Calculated properties

Ni$_{3}$CuAl$_{2}$ in P3m1, trigonal / EAM (force field) (remark: doubtful: it relaxed to a cell whose proportions differ from the given one's by over 8%; without LO-TO splitting) / highest Γ-point phonon frequency: 302 1/cm
Zn$_{2}$SiO$_{4}$ in Pbam, orthorhombic / vdW-DF2 / V/N: 10.0 A^3/atom [experiment: Zn2SiO4 (R-3): volume 12.46 Å³/atom (diffraction)]